First-principles data

- tetragonal FePdPt2Ni4 (space group #115), at 6 GPa: EAM (force field) atomic volume 11.9 Å³ per atom
- tetragonal TaNbCo4Mo2 (space group #115), +1.5% biaxial strain in the (001) plane: DFT (r2SCAN) atomic volume 13.5 Å³ per atom
- monoclinic Sr2TiIrO6 (space group #12): MACE-MPA-0 (machine-learned potential) atomic volume 12.5 Å³ per atom
- A15 Cr3Ge, -1.5% biaxial strain in the (111) plane: PET-OMAD-S (machine-learned potential) atomic volume 11.4 Å³ per atom
- trigonal Nb3Co8Pt (space group #156), at 3 GPa: DFT-PBEsol atomic volume 11.9 Å³ per atom
- rhombohedral In4Al3Sb7 (space group #160), +1.5% biaxial strain in the (0001) plane: DFT-PBEsol atomic volume 33.0 Å³ per atom
- CsRb2CdF5 (space group Immm): hybrid DFT (HSE06) atomic volume 21.5 Å³ per atom
- Br (space group Cmce): r²SCAN+D3(BJ) atomic volume 31.2 Å³ per atom; vs experiment: volume = 31.89 Å³/atom (5 K, diffraction)
- Pt2NiZn (space group I4/mmm), spins alternating (110) planes: DFT (r2SCAN) atomic volume 13.7 Å³ per atom
- PbSn2S3 (space group P-3m1), -2.25% uniaxial strain along [1-100]: optPBE-vdW atomic volume 25.9 Å³ per atom
- body-centered cubic metallic silver, at 10 GPa: rSCAN atomic volume 16.1 Å³ per atom; vs experiment: Ag (Fm-3m) at ambient pressure: volume = 17.06 Å³/atom (diffraction)
- Ta3VCo2 (space group Fmm2): HISS atomic volume 14.5 Å³ per atom
- Nb3Zr2W3 (space group Immm): CHGNet 0.3.0 (machine-learned potential) atomic volume 18.5 Å³ per atom
- triclinic Cu2ZnSnO4 (space group #2), C2/m order: SevenNet-0 (machine-learned potential) atomic volume 13.0 Å³ per atom
- Cs2RbSbF6 (space group I4/m): DFT-PBEsol atomic volume 22.2 Å³ per atom
- Zr2PdNi3In2 (space group P-4m2): DFT-PBEsol atomic volume 15.7 Å³ per atom
- monoclinic Hf2PtGe (space group #11), +1.5% biaxial strain in the (001) plane: hybrid DFT (HSE06) atomic volume 19.2 Å³ per atom
- orthorhombic Cs2K2ZrSe4 (space group #21): DFT-PBEsol atomic volume 48.0 Å³ per atom
- orthorhombic Ir7Pt (space group #42): DFT (r2SCAN) atomic volume 14.5 Å³ per atom
- rhombohedral HgZn4S2Te3 (space group #160): PET-OMAD-S (machine-learned potential) atomic volume 25.5 Å³ per atom
- monoclinic Zn4TeSSe2 (space group #8), -1.2% uniaxial strain along [010]: DFT-PBEsol atomic volume 22.7 Å³ per atom
- rhombohedral HfTeHI (space group #160): PET-OMAD-S+D3(BJ) (machine-learned potential) atomic volume 20.5 Å³ per atom
- tetragonal In2GaTe2S (space group #99), at 4 GPa: vdW-DF-C09 atomic volume 26.0 Å³ per atom
- rhombohedral Pb3SnZnTe5 (space group #160): PET-OMat-S (machine-learned potential) atomic volume 33.2 Å³ per atom
- tetragonal SnTe3 (space group #129): DFT-PBEsol atomic volume 30.9 Å³ per atom
- zircon-type ScVO4 (space group I41/amd), -2.4% uniaxial strain along [001]: hybrid DFT (HSE06) atomic volume 11.6 Å³ per atom; vs experiment: unstrained ScVO4 (I41/amd): volume = 11.72 Å³/atom (diffraction)
- tetragonal EuOBr (europium(III) oxybromide) (space group #129), +2.4% uniaxial strain along [001]: rev-vdW-DF2 atomic volume 20.6 Å³ per atom; vs experiment: unstrained EuOBr (P4/nmm): volume = 20.57 Å³/atom (diffraction)
- orthorhombic VNi2Si3 (space group #72): DFT-PBEsol atomic volume 13.2 Å³ per atom
- Xe (space group P63/mmc), -1.2% biaxial strain in the (0001) plane: HSE06+D3 atomic volume 70.9 Å³ per atom
- C3H9ISn (space group P21/m): HSE06+D3(BJ) atomic volume 13.3 Å³ per atom
- rock salt zinc monoxide (space group #225), -1% uniaxial strain along [111]: PET-MAD-S 1.6 (machine-learned potential) atomic volume 9.6 Å³ per atom; vs experiment: unstrained ZnO (P63mc): volume = 11.90 Å³/atom (293 K, diffraction)
- hexagonal ScCo2C (space group #180): DFT (r2SCAN) atomic volume 11.3 Å³ per atom